Computed values

Ag8GeS6 in Pna2_1, no. 33 by DFT-PBEsol (remark: it relaxed far from the starting structure) -> lattice constant a 14.929 Å, lattice constant b 7.358 Å, lattice constant c 10.469 Å [lab value: a = 15.147, b = 7.47, c = 10.585 Å (298 K, powder XRD, on the paper's own axes)]